## (100) ordered Ta0.5Nb0.5N surface (space group Imm2, No. 44), 8.9 Å film
PBE results
E_vac − EF: 4.3 eV

## (100) Co2HfSi2 surface (space group I4/mmm, No. 139), 9.3 Å film
optB86b-vdW results
E_vac − EF: 4.7 eV

## TaNbC2 (space group R-3m), (11-20) surface, 4.7 Å film
PBE results
E_vac − EF: 4.1 eV

## PdNiSi4 (space group R-3m), (11-20) surface, 3.9 Å film
rev-vdW-DF2 results
E_vac − EF: 4.5 eV

## W4SeTe7 (space group Pm), sheet, 2 layers
optB86b-vdW results
E_vac − EF: 4.5 eV

## (100) PtAuSn8 surface (space group C222, No. 21), 9.7 Å film
r²SCAN results
remark: doubtful: the cells may differ in a second way, such as a distortion that only some of them made, so their differences needn't come from the stated change
E_vac − EF: 4.4 eV

## (100) W2MoSi6 surface (space group Fmmm, No. 69), 9.1 Å film
WC results
E_vac − EF: 4.3 eV

## TiS2 (space group P-3m1), sheet, 1 layer
LDA results
E_vac − EF: 6.0 eV

## (100) Ti2Ni2GeSi surface (space group Pmn2_1, No. 31), 3.7 Å film
PBE results
E_vac − EF: 4.4 eV

## Sc2BiSbSe4Te2 (space group Cm), sheet, 2 layers
PBE+D3(BJ) results
remark: doubtful
E_vac − EF: 3.2 eV

## (100) monoclinic WP2 surface, 7.4 Å film
PBEsol results
E_vac − EF: 4.7 eV

## (111) RhAl3 surface (space group Pm-3m, No. 221), 8.9 Å film
PBEsol results
E_vac − EF: 4.4 eV

## (001) rock-salt HfC surface (space group Fm-3m, No. 225), 7.0 Å film
PBE results
E_vac − EF: 3.8 eV
experiment: HfC (Fm-3m): work function = 3.4 eV

## B2 NiAl (space group Pm-3m), (110) surface, 8.2 Å film
PBE results
E_vac − EF: 4.8 eV
experiment: work function = 4.8 eV (single crystal, (110) face)

## ordered W0.5Mo0.5Te2, Sc(Mo) in a sheet, 1 in 6
r²SCAN results
E_vac − EF: 4.8 eV

## (110) TeSe surface (space group P4/mmm, No. 123), 11.6 Å film
PBE results
E_vac − EF: 4.9 eV

## (110) TaVC2 surface (space group P4/mmm, No. 123), 10.8 Å film
r²SCAN results
E_vac − EF: 3.8 eV

## ScGe2SbSe5 (space group P3m1, No. 156), nanosheet, 2 layers
LDA results
remark: doubtful
E_vac − EF: 6.4 eV

## HfMoAs2 (space group Imm2), (010) surface, 7.1 Å film
PBE results
E_vac − EF: 4.4 eV

## Fe3Ga, (110) surface slab, about 8 Å thick
PBEsol results
E_vac − EF: 4.8 eV

## (110) NbAs surface (space group I4_1md, No. 109), 8.5 Å film
PBEsol results
E_vac − EF: 4.1 eV

## PdAuSn8, (010) surface slab, about 12 Å thick (on the ordered crystal's own axes), with Sb for the outermost Sn
PBEsol results
E_vac − EF: 4.3 eV

## (11-20) TiW2CN2 surface (space group P-6m2, No. 187), 7.2 Å film
PBEsol results
E_vac − EF: 4.4 eV

## (010) TiVO4 surface (space group Cmmm, No. 65), 13.0 Å film
PBEsol results
E_vac − EF: 5.3 eV

## Sc2Al, (10-10) surface slab, about 13 Å thick, with Zr for the outermost Sc
PBEsol results
E_vac − EF: 3.9 eV

## (111) L12 MnPt3 surface (space group Pm-3m, No. 221), 11.3 Å film
r²SCAN results
E_vac − EF: 5.1 eV

## (100) CaMnSi surface (space group P4/nmm, No. 129), 3.9 Å film
LDA results
E_vac − EF: 2.5 eV

## (110) TiWGe2Si2 surface (space group F222, No. 22), 4.1 Å film
LDA results
E_vac − EF: 4.3 eV

## LiFe2ZnAs2 (space group Pmma), (110) surface, 5.8 Å film
vdW-DF results
remark: doubtful
E_vac − EF: 4.3 eV

## (001) Ta2WSi6 surface (space group C222, No. 21), 6.5 Å film
PBEsol results
E_vac − EF: 4.1 eV

## (110) Fe surface (space group Fm-3m, No. 225), 12.0 Å film
PBEsol results
remark: doubtful
E_vac − EF: 4.5 eV
experiment: Fe (phase not stated): work function = 4.5 eV (single crystal, (110) face, stepped surface)

## (001) rock-salt HfN surface, 9.1 Å film
PBEsol results
E_vac − EF: 2.3 eV
experiment: HfN (Fm-3m): work function = 3.7 eV